Calculated properties

We ran RPA@PBEsol on trigonal CaMgPd2Si2 (P-3m1) (remark: doubtful: it includes the strain energy of another functional's geometry) and found that its enthalpy of formation is -0.64 eV per atom. We ran PET-OMat-S (machine-learned potential) on rhombohedral H4MnBi3NS6 (R3) and found that its mean atomic volume is 20.1 Å³ per atom. When trigonal Na2Ta2Se3S (P3m1) ((0001) biaxial strain, ε = -1%) is calculated with HSE06, the calculated energy band gap is 0.94 eV. When orthorhombic La6In2AlGe (F222) is calculated with SevenNet-0 (machine-learned potential), the mean atomic volume is 31.1 Å³ per atom. When Cs2SnF6 (Fm-3m) is calculated with SevenNet-l3i5 (machine-learned potential), the enthalpy of formation is -2.80 eV per atom. When Mn3IrRhSe8 (Cm) (at 4 GPa) is calculated with PBEsol (remark: not the ground state), the DOS within ~0.4 eV of EF is 0.632 states/eV per atom, the spin polarization near the Fermi level is 3.80 % and the largest local magnetic moment (spin contribution) is 3.099 Bohr magnetons. We ran PET-OMat-S (machine-learned potential) on IrSn8 (P-62m) and found that its K0 is 38 GPa. As measured, VS (B8, P63/mmc) has a formation enthalpy of -188 kJ/mol, or -0.974 eV/atom (298 K). We ran PBEsol on cubic VS (vanadium monosulfide) (Fm-3m) (remark: not the ground state) and found that its enthalpy of formation is -0.63 eV per atom. As measured, Ni0.5Mn0.5Al (alloy, Pm-3m) has a saturation moment per atom of 0.385 μB (4 K, vibrating sample magnetometry). When tetragonal MnNiAl2 (P4/mmm) is calculated with HSE06, the total magnetic moment per atom is 0.96 μB per atom. We ran PBEsol on LiTaRuSi (F-43m) and found that its mh* (harmonic average over directions) is 0.610 m_e, its G_VRH is 98.58 GPa, its Young's modulus (Voigt–Reuss–Hill average) is 254.3 GPa, its elastic constant C11 is 281.1 GPa and its elastic constant C12 is 162.4 GPa. When rhombohedral Ta2WCo9 (R3m) ((10-10) biaxial strain, ε = +1.5%) is calculated with r²SCAN, the DOS within ~0.4 eV of EF is 0.853 states/eV per atom, the strain energy per atom is 8.269 meV atom⁻¹ and the average of the two in-plane principal stresses (tension taken as positive) is 7.641 GPa. Experiment gives unstrained Sr (Fm-3m) a volume of 56.32 Å³/atom (diffraction). When cubic Sr (strontium) (Im-3m) ((111) biaxial strain, ε = -0.75%) is calculated with LDA, the mean atomic volume is 47.0 Å³ per atom.